| Crystal | Symmetry | System | Functional | K0 [GPa] | experiment |
|---|---|---|---|---|---|
| Sc₂InGaO₆ | R3, #146 | - | MACE-MPA-0+D3(BJ) (machine-learned potential) | 169 | - |
| Ti₃InC | Pm-3m, #221 | on the lattice of Sc3InC | PBEsol | 56 | - |
| ScY₂N₃ | P-3m1, #164 | - | MACE-MPA-0 (machine-learned potential) | 174 | - |
| SnPtS₄ | C2/m, #12 | - | PET-MAD-S 1.6+D3(BJ) (machine-learned potential) | 44 | - |
| LaScSi₂O₇ | C2, #5 | - | MACE-MPA-0 (machine-learned potential) | 133 | - |
| TaVCo₄ | F-43m, #216 | - | MACE-MPA-0 (machine-learned potential) | 192 | - |
| zinc-blende indium nitride | - | - | PBE | 121 | InN (P63mc): bulk modulus = 126 GPa (powder) |
| Fe₂PtNi₉ | P4/mmm, #123 | - | MACE-MPA-0 (machine-learned potential) | 212 | - |
| MnMoB₂ | I-4m2, #119 | - | MACE-MPA-0 (machine-learned potential) | 280 | - |
| CaMgGe | F-43m, #216 | - | r2SCAN | 45 | - |
| GaBAs₂ | P-4m2, #115 | - | r2SCAN | 98 | - |
| CuPt-ordered InGaSb₂ | R3m, #160 | - | PBEsol | 46 | - |